Simulation summary

compound, space group, system, method, remark, result, measured
ordered PbSe0.75Te0.25, Imm2, -, GW (G0W0@HSE06), -, calculated minimum direct band gap 1.582 eV, -
Mg2Hg2Se3Te, P3m1, -1% (0001) biaxial strain, GGA-PBEsol, without LO-TO splitting, highest-frequency Γ mode without LO–TO splitting 306 cm-1, -
NaHS, I4/m, +2.4% biaxial strain in the (001) plane, HSE, -, calculated E_gap 3.82 eV, -
BaHfSb2O8, C2/m, -, GGA-PBEsol, -, atomic volume 16.9 Å³/atom, -
AuAlTe2, I-42d, -, r²SCAN, -, conduction-band effective mass 0.07 m_e, -
Ga3AlN3As, P3m1, shear strain of +1.2% between the [1-100] and [11-20] directions, mTASK, -, "near-Fermi-level density of states (DOS, window half-width ≈ 0.2 eV) 0.070 states/eV per atom", -
BaPdSn3, Fmm2, -, r2SCAN+SOC, -, atomic volume 27.3 Å³/atom, -
Al4NP2Sb, P-4m2, -, GGA-PBEsol, -, polycrystalline shear modulus in the Voigt-Reuss-Hill approximation 41.82 GPa; aggregate Young's modulus Y (VRH) 108.5 GPa; c11 158.5 GPa; c12 60.97 GPa; c13 67.98 GPa; c33 106.1 GPa, -
KLu2NbO6, R3, -, HSE, -, calculated E_gap 5.31 eV, -
Ga2Sc2AlN5, R3m, -, PET-OMat-S (machine-learned potential), -, polycrystalline shear modulus in the Voigt-Reuss-Hill approximation 126.9 GPa; aggregate Young's modulus Y (VRH) 314.7 GPa; c11 405.8 GPa; c12 119.9 GPa; c13 79.21 GPa; c33 446.7 GPa, -
MgHfF6, Fm-3m, -, HSE06+BSE, -, E_B of the lowest-lying direct exciton 3.632 eV; lowest dipole-allowed exciton energy 7.057 eV; n(589 nm) with excitonic effects 1.475, -
Li3MoO3F3, R3, -, HSE, -, calculated minimum direct band gap 5.748 eV, -
WCu4, R-3m, -, PET-OMat-S (machine-learned potential), -, softest optical mode frequency at q = 0 (negative if unstable) 60.88 cm-1, -
GdNbO4 (gadolinium niobate), I4_1/amd, -, SevenNet-l3i5 (machine-learned potential), without LO-TO splitting, highest-frequency Γ mode without LO–TO splitting 865 cm-1, -
Heusler NbNi2Sn, -, -, r²SCAN, -, cell parameter a 6.149 Å; ρ_calc 9.399 g/cm3; average nearest-neighbor distance 2.663 Å, "a = 6.16 Å (experimental value quoted from Boff 1996), density = 9.34 g/cm³ (AlCu2Mn type, powder, X-ray density)"
Li2GeF6 (lithium hexafluorogermanate), P-31m, -, SCAN, -, atomic volume 9.5 Å³/atom, Li2GeF6 (P321): volume = 10.48 Å³/atom (diffraction)